Calculated properties

Q: What does DFT (PBEsol) give for RaO (space group P63/mmc)?
A: The transverse wave speed cT in a polycrystalline solid is 1.701 km s⁻¹ and the Debye temperature from elastic wave velocities is 203.0 K.

Q: What does DFT (PBEsol) give for RbCdCl2Br (space group P4/mmm)?
A: The C13 is 18.34 GPa, the C33 is 59.35 GPa, the C44 is 9.62 GPa, the ν_VRH is 0.316, the polycrystalline longitudinal sound velocity is 3.625 km s⁻¹ and the transverse wave speed cT in a polycrystalline solid is 1.879 km s⁻¹.

Task: estimate the DFT-LDA result for CoNi3 (space group I4/mmm).
Answer: C12 209.0 GPa, C13 206.4 GPa, C33 363.8 GPa, C44 174.6 GPa, largest single-site spin moment (m_max) 1.640 Bohr magnetons and E_MAE (easy axis > 0) 0.029 meV atom⁻¹
Measurements on CoNi3 (alloy, Fm-3m) find an ordered moment of 1.9 μB (for Co, neutron diffuse scattering).

Q: What does r2SCAN meta-GGA give for Ba2MgS2Br2 (space group I4/mmm) ((001) plane strained biaxially by +2.4%)?
A: The elastic strain energy is 8.448 meV atom⁻¹ and the avg. in-plane stress (+ = tension) is 1.897 GPa.

Q: What does r2SCAN meta-GGA give for BiO2 (space group C2/c)?
A: The effective mass of electrons is 0.69 m₀.

Q: What does MS-PBEl give for Nb3TaTi4 (space group P4/mmm) (remark: doubtful: it includes the strain energy of another functional's geometry)?
A: The enthalpy of formation is 0.11 eV atom⁻¹.

Q: What does GLLB-SC give for Ta4Ir5P5 (space group I-4) (at p = 6 GPa)?
A: The calculated smallest direct gap is 1.611 eV.

Task: estimate the mBJ result for MgHg3S2Se2 (space group R3m) (+2% biaxial strain in the (0001) plane, other dimensions held).
Answer: calculated smallest direct gap 0.596 eV